When unstrained TiO2 (anatase, I41/amd) is measured, the band gap is 3.29 eV.
Task: estimate the GW (G0W0@PBE) result for TiO2 (P3_221, #154) (uniaxial strain ε = +1.6% along [1-100]).
Answer: theoretical band gap 5.59 eV

Task: estimate the DFT-PBEsol result for Pb5C4Ge (R3m).
Answer: theoretical band gap 0.00 eV

Task: estimate the DFT-PBE result for cubic PbTiO3 (Pm-3m, #221).
Answer: theoretical band gap 1.64 eV

Q: What does DFT-r2SCAN give for Ga3SbSe3Te3 (Cm, #8)?
A: The theoretical band gap is 0.00 eV.

As measured, Mo0.5W0.5Se2 (monolayer, P63/mmc) has an optical gap of 1.63 eV (monolayer, 12 K, photoluminescence).
Q: What does DFT-PBE give for WMoSe4 (P-3m1, #164)?
A: The theoretical band gap is 0.86 eV.

Task: estimate the HSE06@PBE result for a nanosheet of WTe2 (uniaxial ΔL/L0 = +1.6% along the in-plane direction orthogonal to a shortest lattice vector).
Answer: theoretical band gap 1.57 eV

When BaTiO3 (P4mm) is measured, the band gap is 3.3 eV (n-type).
Q: What does DFT-HSE06 give for BaTiO3 (Amm2, #38) (ε_biax = -1.5% in the (010) plane)?
A: The theoretical band gap is 3.41 eV.

Task: estimate the r2SCAN+rVV10 result for La2PbZrO6 (R-3).
Answer: theoretical band gap 2.56 eV

Task: estimate the HSE06@PBE result for KCaZrTaO6 (F-43m, #216) (under 6 GPa pressure).
Answer: theoretical band gap 4.67 eV

Q: What does DFT-PBEsol give for MnZn3SeTe3 (Amm2) (at 4 GPa)?
A: The theoretical band gap is 0.27 eV.

Task: estimate the BLYP result for FeB2 (Pnma) (+2% biaxial strain in the (010) plane, other dimensions held).
Answer: theoretical band gap 0.44 eV

Q: What does rev-vdW-DF2 give for TiMoS4 (P-6m2, #187) (in the unit cell of WMoS4)?
A: The theoretical band gap is 0.00 eV.

Q: What does rSCAN give for CsPbI3 (I4/mcm, #140) (uniaxial strain ε = +3.6% along [100])?
A: The theoretical band gap is 1.74 eV.

Q: What does PBE+D3(BJ) give for Bi2Sb4Te9 (P-3m1, #164) (ε_biax = -1.5% in the (0001) plane) (remark: doubtful: the gap is so narrow that the bands may be crossed or inverted)?
A: The theoretical band gap is 0.08 eV.

Q: What does DFT-r2SCAN give for a nanosheet of WSeTe (+1% uniaxial strain along the shortest lattice vector, other dimensions fixed)?
A: The theoretical band gap is 1.31 eV.

Q: What does DFT-PBE give for PdReS4 (Imma, #74)?
A: The theoretical band gap is 0.00 eV.

Task: estimate the DFT-PBEsol result for NbCu2 (Fd-3m).
Answer: theoretical band gap 0.00 eV

As measured, In0.5Ga0.5N (alloy, wurtzite, P63mc) has a band gap of 1.75 eV (film, 295 K, optical absorption).
Task: estimate the HSE06@PBE result for InGaN2 (Pmn21) (+2% uniaxial strain along [010]).
Answer: theoretical band gap 1.17 eV

Q: What does HSE06@PBE give for Sn5Ge3O8 (Cm, #8) (under 1 GPa pressure)?
A: The theoretical band gap is 2.10 eV.

In experiments on AlP (F-43m) at ambient pressure, the band gap is 2.5 eV (300 K).
Q: What does B3PW91 give for wurtzite AlP (under 2 GPa pressure)?
A: The theoretical band gap is 3.28 eV.

Q: What does rev-vdW-DF2 give for LiZnSb (P4/nmm, #129) (ε_biax = +1% in the (100) plane)?
A: The theoretical band gap is 0.00 eV.

Q: What does DFT-PBEsol give for SnBi (I-4m2, #119) ((100)-plane biaxial strain: +3.6%, cell clamped out of plane)?
A: The theoretical band gap is 0.00 eV.

Q: What does DFT-PBE give for Ru2CoNiSi8 (R3m, #160)?
A: The theoretical band gap is 0.00 eV.

Q: What does GW (G0W0@PBE) give for NaYF4 (R-3m) (+1% uniaxial strain along [0001])?
A: The theoretical band gap is 10.15 eV.

Task: estimate the DFT (LDA) result for ZnSn3O4 (P4mm, #99).
Answer: theoretical band gap 1.01 eV

Q: What does rev-vdW-DF2 give for Sn3Ge2C (P3m1) (-2.4% biaxial strain in the (0001) plane)?
A: The theoretical band gap is 0.00 eV.

Q: What does optB86b-vdW give for MnCl2 (C2/m, #12)?
A: The theoretical band gap is 1.83 eV.

Q: What does DFT-HSE06 give for In4Bi3Sb (P-43m, #215)?
A: The theoretical band gap is 0.00 eV.

Task: estimate the DFT (LDA) result for YSc3AlN5 (Cm) (+0.5% biaxial strain in the (010) plane).
Answer: theoretical band gap 0.24 eV

As measured, unstrained GaSe (R3m) has a band gap of 2.0 eV.
Task: estimate the HSE06@PBE result for gamma-GaSe (R3m) (+1.6% biaxial strain in the (0001) plane, other dimensions held) (remark: doubtful: the step to a band edge, which was taken from another method's bands, may not hold here).
Answer: theoretical band gap 0.97 eV

Task: estimate the HSE06@PBE result for Ga8Se7S (Pm, #6).
Answer: theoretical band gap 1.78 eV

When Mg0.5Zn0.5O (alloy) is measured, the band gap is 4.5 eV (film, metastable solid solution).
Q: What does DFT-r2SCAN give for MgZnO2 (P3m1, #156)?
A: The theoretical band gap is 2.33 eV.